evGW0@r2SCAN predicts that rhombohedral Bi2Se2Te (No. 160) (+3% equibiaxial strain in (0001), other strain components zero) has a calculated direct band gap of 0.782 eV. Experimentally, unstrained Bi2Se2Te (alloy, R-3m) has a band gap of 0.25 eV (ARPES at 10-80 K).

r2SCAN+D3(BJ) predicts that monoclinic C4H10N2S4 (No. 14) (+3% shear deformation between [010] and [001]) has a calculated direct band gap of 0.835 eV.

r2SCAN gives monoclinic SiSe2 (No. 14) (uniaxial ε_[010] = -3%, ε_⊥ = 0) a calculated direct band gap of 2.498 eV.

sX-LDA gives antiperovskite Sr3GeO (No. 62) ((001) biaxial strain, ε = +1.5%) a calculated direct band gap of 0.461 eV.

HSE06 gives delafossite AgGaO2 (No. 166) (uniaxially strained by +0.8% along [0001]) a calculated direct band gap of 3.338 eV, a strain energy E_s of 0.924 meV per atom and a uniaxial stress (tension positive) of 3.193 GPa. When unstrained AgGaO2 (β, cristobalite structure, Pna21) is measured, the band gap is 2.18 eV.

DD-r2SCANH predicts that tetragonal KNaTl2Cl8 (No. 82) (uniaxially strained by -3% along [100]) has a calculated direct band gap of 4.788 eV.

HSE06 gives TlSnSbBr6 (P312) a calculated direct band gap of 2.798 eV.

rVV10 gives triclinic C7H5Br2NO2 (No. 2) a calculated direct band gap of 2.663 eV.

HSE06 predicts that rhombohedral PtZr3S6Se2 (No. 166) (uniaxial ε_[0001] = +1.6%, ε_⊥ = 0) has a calculated direct band gap of 1.250 eV, a strain energy E_s of 1.313 meV per atom and a uniaxial stress (tension positive) of 1.227 GPa.

HSE06 predicts that K2TaNbO6 (Cm) (-1% uniaxial strain along [001]) has a calculated direct band gap of 3.781 eV.

HSE06 gives monoclinic Cd4HgTe2Se3 (No. 8) ((100) biaxial strain, ε = +1.5%) a calculated direct band gap of 0.475 eV.

HSE06 predicts that rhombohedral Pb2CdSn2S5 (No. 166) has a calculated direct band gap of 0.664 eV.

PBE0-1/3 gives orthorhombic CrSi2 (No. 70) a calculated direct band gap of 2.242 eV and a median optical transition energy of 5.336 eV. As measured, CrSi2 (P6222) has a smallest direct gap of 0.67 eV (optical absorption).

r2SCAN+D3(BJ) predicts that C9H11ClN2O (P-1) (at 1.5 GPa) has a calculated direct band gap of 2.826 eV.

HSE06+D3 predicts that trigonal W3S2Se2Te2 (No. 156) has a calculated direct band gap of 1.972 eV and a hole conductivity effective mass (directional harmonic mean) of 1.018 m0.

PBE0 predicts that 4H-ZnS (No. 186) (+5.4% shear deformation between [0001] and [1-100]) has a calculated direct band gap of 3.837 eV. As measured, unstrained ZnS (4H, P63mc) has a band gap of 3.85 eV.

HSE06 predicts that tetragonal AgCuAl2S4 (No. 121) (under 20 GPa) has a calculated direct band gap of 3.401 eV and a hole conductivity effective mass (directional harmonic mean) of 0.567 m0.

HSE06+D3 gives triclinic C6H10Br2HgN2S4 (No. 2) (under 1.5 GPa) a calculated direct band gap of 4.042 eV.

r2SCANh predicts that hexagonal MgPdO3 (No. 194) has a calculated direct band gap of 2.788 eV.

TASK gives rhombohedral Ba3As2O8 (No. 166) a calculated direct band gap of 6.512 eV.

HSE06 predicts that orthorhombic Mg2Pb3S3Se2 (No. 44) (under 8 GPa) has a calculated direct band gap of 0.919 eV.

HSE06 predicts that tetragonal AgInSnTe4 (No. 82) has a calculated direct band gap of 1.372 eV and a hole conductivity effective mass (directional harmonic mean) of 0.246 m0.

DD-PBE0 predicts that monoclinic KCN (No. 9) (under 1 GPa) has a calculated direct band gap of 9.846 eV and a median optical transition energy of 15.25 eV.

evGW0@r2SCAN gives HgZn3S4 (P3m1) (+2% biaxial strain in the (0001) plane, other dimensions held) a calculated direct band gap of 1.980 eV.